Tl3VSe4 (I-43m): theory against experiment

Highest zone-center phonon (calculated without LO-TO splitting). Calculations give 376 cm⁻¹ with r²SCAN+rVV10, 374.2 cm⁻¹ with r²SCAN, 373.1 cm⁻¹ with PBEsol and 360.7 cm⁻¹ with PBE. In the lab it is 365.9 cm⁻¹ (300 K, Raman).